Computed values

compound; space group; case; method; remark; result; experimental value
Ba3Sn2O7; Cmmm; under biaxial strain of -1.6% in the (100) plane; HSE06; -; computed band gap 3.6 eV; -
Ni6InGaN; P4/nmm; -; PBEsol; -; ΔHf -0.2 eV atom⁻¹; -
orthorhombic SiSe2; Ibam; -3% biaxial strain in the (001) plane; LDA; without LO-TO splitting; maximum zone-center phonon frequency (no LO-TO splitting) 500 cm-1; unstrained SiSe2 (bulk chain structure of edge-sharing tetrahedra, Ibam): highest zone-centre phonon = 515 cm⁻¹ (Raman)
Zr3TiO8; P-43m; under biaxial strain of +1.2% in the (001) plane; PBEsol; doubtful; harmonic mean of the directional hole effective masses 2.553 m₀; -
Ag3Rh3Co6Al4; Cm; -; HSE06; doubtful: it includes the strain energy of another functional's geometry; ΔHf -0.3 eV atom⁻¹; -
NaCdI3; R-3; -; r2SCAN; -; average volume per atom 37 Å³ per atom; -
alpha-PbO; -; +4.5% shear deformation between [100] and [001]; rVV10; -; "harmonic mean of the directional hole effective masses 3.077 m₀; strain energy per atom 2.295 meV/atom; τ_shear 0.784 GPa"; -
TaPt6Pb; Amm2; +1% biaxial (100) strain at constant perpendicular cell length; HSE12; -; N(E) within ~0.4 eV of EF 0.327 states/eV per atom; -
C4H3BrN2; P21/c; pressurized to 2 GPa; PET-OMat-S+D3(BJ) (machine-learned potential); -; softest optical mode frequency at q = 0 (negative if unstable) -68.82 cm-1; -
Ca2LaYGa4Si4; C2/m; -; r2SCAN+SOC; doubtful: it includes the strain energy of another functional's geometry; ΔHf -0.6 eV atom⁻¹; -
Ba2HfGeO6; P4/mmm; -; SevenNet-0 (machine-learned potential); -; "polycrystalline shear modulus in the Voigt-Reuss-Hill approximation 95.81 GPa; E_VRH 238.6 GPa; elastic stiffness coefficient c11 295.4 GPa; elastic stiffness coefficient c12 72.50 GPa; elastic stiffness coefficient c13 98.58 GPa; elastic stiffness coefficient c33 273.3 GPa"; -
Cl; Cmce; -; QSGW; -; computed smallest direct gap 7.559 eV; -
Mg3La3Pt2Ni; P-62m; -; PBEsol; -; N(E) within ~0.2 eV of EF 0.753 states/eV per atom; -
FeSbO4; I41md; under biaxial strain of +2.4% in the (001) plane; PBEsol; doubtful: the result may have an error that comes from the set-up or the analysis; highest spin magnetic moment among all atomic sites 3.705 μB; -
YFe2GeP; I4mm; +2.4% uniaxial strain along [110], other dimensions held; TPSS; -; N(E) within ~0.2 eV of EF 0.531 states/eV per atom; -
beta-Li3N; -; +4.5% shear deformation between [11-20] and [1-100]; r2SCAN; -; "harmonic mean of the directional hole effective masses 1.121 m₀; strain energy per atom 2.013 meV/atom; τ_shear 1.948 GPa"; -
CSe2; P-3m1; -; HSE06; doubtful: it includes the strain energy of another functional's geometry; ΔHf 1.6 eV atom⁻¹; -
CuBGe4N4; P-43m; -; PBEsol; -; harmonic mean of the directional hole effective masses 0.911 m₀; -
LaRuC2; Cmcm; -; r2SCAN; -; average volume per atom 14 Å³ per atom; -
Pb4HgS5; I4; -; PET-OMAD-S (machine-learned potential); -; ΔHf -0.4 eV atom⁻¹; -
TiCoC2; P4/nmm; -; MACE-MPA-0 (machine-learned potential); without LO-TO splitting; maximum zone-center phonon frequency (no LO-TO splitting) 1163 cm-1; -
InAl5As4Bi2; P3m1; fixed InAl5As4Sb2 cell; PBEsol; -; "polycrystalline shear modulus in the Voigt-Reuss-Hill approximation 20.36 GPa; E_VRH 55.11 GPa; elastic stiffness coefficient c11 92.70 GPa; elastic stiffness coefficient c12 50.45 GPa; elastic stiffness coefficient c13 40.98 GPa; elastic stiffness coefficient c33 116.1 GPa"; -
Ru2Rh2Co; R3m; -; r2SCAN; doubtful: it includes the strain energy of another functional's geometry; ΔHf 0.1 eV atom⁻¹; -
ZnS; P63/mmc; -; OFR2; -; optical transition energy (median) 5.920 eV; -